{"formula": "trigonal In2GaP3", "sg": "#156", "case": "Cd-for-In substitution (site 2 of 2), sublattice concentration 1/8", "xc": "PBEsol", "calculated widest gap in the density of states around EF [eV]": 0.469, "calculated energy separation between the highest filled and lowest empty states [eV]": 0.000}
{"formula": "monoclinic YSc2N3", "sg": "#12", "case": "neutral Sc vacancy defect (site 1 of 3), periodic cell with 24 atoms", "xc": "PBE", "remark": "doubtful: the moment doesn't fit the electron count, so bands are partly filled on this k-mesh", "calculated widest gap in the density of states around EF [eV]": 0.386, "calculated energy separation between the highest filled and lowest empty states [eV]": 0.000}
{"formula": "beta-tellurium(VI) oxide", "case": "Cl-for-O substitution, sublattice concentration 1/24", "xc": "PBE", "calculated widest gap in the density of states around EF [eV]": 0.835, "calculated energy separation between the highest filled and lowest empty states [eV]": 0.000, "measured": "undoped TeO3 (VF3-type rhombohedral (phase I, beta-TeO3), R-3c): band gap 3.25 eV (powder)"}
{"formula": "Al2TeSe", "case": "2D form", "xc": "HSE06@PBE", "calculated widest gap in the density of states around EF [eV]": 2.235, "calculated energy separation between the highest filled and lowest empty states [eV]": 2.235}
{"formula": "trigonal MgZnSSe", "sg": "#156", "case": "neutral H interstitial, periodic cell with 36 atoms", "xc": "PBE", "calculated widest gap in the density of states around EF [eV]": 1.295, "calculated energy separation between the highest filled and lowest empty states [eV]": 0.000}
{"formula": "monoclinic Mg2SSe", "sg": "#12", "case": "-2.4% biaxial strain in the (11-20) plane ({110} of the parent cubic lattice)", "xc": "PBEsol", "calculated widest gap in the density of states around EF [eV]": 1.790, "calculated energy separation between the highest filled and lowest empty states [eV]": 1.790}
{"formula": "Ga2PAs", "sg": "P3m1", "case": "Ge substituting for Ga (site 4 of 6), 1 in 18", "xc": "r2SCAN", "remark": "doubtful", "calculated widest gap in the density of states around EF [eV]": 0.572, "measured": "undoped Ga2PAs (alloy, F-43m): band gap 2.0 eV (300 K)"}
{"formula": "tetragonal GeSi5N8", "sg": "#82", "case": "O-for-N substitution (next to 1 Ge and 2 Si), sublattice concentration 1/16", "xc": "GFN1-xTB (tight binding)", "remark": "doubtful", "calculated widest gap in the density of states around EF [eV]": 3.337}
{"formula": "PbCl2-type ThS2", "sg": "Pnma", "xc": "PBEsol", "calculated widest gap in the density of states around EF [eV]": 0.737, "calculated energy separation between the highest filled and lowest empty states [eV]": 0.737}
{"formula": "tetragonal germanium oxide", "sg": "#141", "case": "N-for-O substitution, sublattice concentration 1/20", "xc": "PBE0@PBE", "calculated widest gap in the density of states around EF [eV]": 3.941, "calculated energy separation between the highest filled and lowest empty states [eV]": 3.941, "net spin magnetic moment per cell [μB]": 1, "largest atomic spin magnetic moment [μB]": 0.302, "measured": "undoped GeO2 (rutile, P42/mnm): band gap 4.68 eV"}
{"formula": "trigonal gallium monophosphide", "sg": "#156", "xc": "LDA", "calculated widest gap in the density of states around EF [eV]": 1.147, "calculated energy separation between the highest filled and lowest empty states [eV]": 1.147, "measured": "GaP (zincblende, F-43m): band gap 2.25 eV (indirect)"}
{"formula": "hexagonal cesium manganese triiodide", "sg": "#194", "xc": "HSE06", "calculated widest gap in the density of states around EF [eV]": 3.962, "calculated energy separation between the highest filled and lowest empty states [eV]": 3.962, "largest atomic spin magnetic moment [μB]": 4.514, "measured": "ordered moment 3.7 μB (for Mn, at a low temperature, by neutron scattering)"}
{"formula": "alpha-trisilicon tetranitride", "sg": "#159", "xc": "HSE03", "calculated widest gap in the density of states around EF [eV]": 5.887, "calculated energy separation between the highest filled and lowest empty states [eV]": 5.887, "measured": "optical gap 5.6 eV (powder, diffuse reflectance edge)"}
{"formula": "tetragonal zinc chromite", "sg": "#141", "case": "Cu-for-Zn substitution, sublattice concentration 1/4", "xc": "PBEsol", "calculated widest gap in the density of states around EF [eV]": 1.210, "calculated energy separation between the highest filled and lowest empty states [eV]": 0.000}
{"formula": "hexagonal WMoSe4", "sg": "#187", "case": "Bi-for-Mo substitution, 1-in-4 doping, with +2.4% equibiaxial strain parallel to (0001)", "xc": "PBE+D3(BJ)", "calculated widest gap in the density of states around EF [eV]": 0.392, "calculated energy separation between the highest filled and lowest empty states [eV]": 0.000, "measured": "Mo0.5W0.5Se2 (monolayer, P63/mmc): optical gap 1.57 eV (monolayer, 300 K, photoluminescence)"}
{"formula": "orthorhombic titanium orthosilicate", "sg": "#65", "case": "vanadium-for-Ti substitution, sublattice concentration 1/4", "xc": "PBE0", "calculated widest gap in the density of states around EF [eV]": 3.399, "calculated energy separation between the highest filled and lowest empty states [eV]": 3.399, "net spin magnetic moment per cell [μB]": 1, "largest atomic spin magnetic moment [μB]": 0.939}
{"formula": "HfSnO4", "sg": "I41md", "xc": "LDA", "calculated widest gap in the density of states around EF [eV]": 2.049, "calculated energy separation between the highest filled and lowest empty states [eV]": 2.049}
{"formula": "hexagonal WMoTe4", "sg": "#187", "xc": "LDA", "calculated widest gap in the density of states around EF [eV]": 0.694, "calculated energy separation between the highest filled and lowest empty states [eV]": 0.694}
{"formula": "trigonal titanium(IV) oxide", "sg": "#152", "case": "P-for-O substitution, sublattice concentration 1/18", "xc": "PBE", "remark": "doubtful", "calculated widest gap in the density of states around EF [eV]": 0.868, "measured": "undoped TiO2 (phase not stated): band gap 3.12 eV (300 K)"}
{"formula": "trigonal TiSnSe4", "sg": "#156", "case": "neutral interstitial Sn, periodic cell with 24 atoms", "xc": "HSE06", "remark": "doubtful: the moment doesn't fit the electron count, so bands are partly filled on this k-mesh", "calculated widest gap in the density of states around EF [eV]": 0.338, "calculated energy separation between the highest filled and lowest empty states [eV]": 0.000, "net spin magnetic moment per cell [μB]": 0.500, "largest atomic spin magnetic moment [μB]": 0.171}
{"formula": "tetragonal Cd2ZnTe3", "sg": "#119", "case": "neutral antisite Te on the Zn sublattice, periodic cell with 30 atoms", "xc": "PBEsol", "calculated widest gap in the density of states around EF [eV]": 0.828, "calculated energy separation between the highest filled and lowest empty states [eV]": 0.828}
{"formula": "monoclinic Ge8S2Se3Te3", "sg": "#6", "xc": "LDA", "calculated widest gap in the density of states around EF [eV]": 0.555, "calculated energy separation between the highest filled and lowest empty states [eV]": 0.555}
{"formula": "tetragonal Mg2SnSiN4", "sg": "#82", "case": "neutral interstitial N, periodic cell with 32 atoms", "xc": "HSE06@PBE", "calculated widest gap in the density of states around EF [eV]": 2.174, "calculated energy separation between the highest filled and lowest empty states [eV]": 2.174, "net spin magnetic moment per cell [μB]": 1, "largest atomic spin magnetic moment [μB]": 0.203}
{"formula": "triclinic GaAl5As4Sb2", "sg": "#1", "case": "Zn-for-Al substitution (site 3 of 5), sublattice concentration 1/10", "xc": "PBEsol", "calculated widest gap in the density of states around EF [eV]": 0.654, "calculated energy separation between the highest filled and lowest empty states [eV]": 0.000}